Simulation summary

When anatase-type O2Zr [I41/amd] is calculated with SCAN, the volume is 14.3 Å³/atom. Experimentally, O2Zr (P21/c) has a volume of 11.73 Å³/atom (298 K, diffraction).